First-principles data

In2GaAlO6 (Cm, no. 8) was studied in r2SCAN (remark: doubtful: it includes the strain energy of another functional's geometry), where its E_f equals -2.15 eV/atom.
AlIn3P4 (P-43m) was studied in WC, where its calculated band gap Eg equals 0.98 eV. Experimentally, AlIn3P4 (alloy, P63mc) has a band gap of 2.05 eV (nanostructure, 300 K, cathodoluminescence).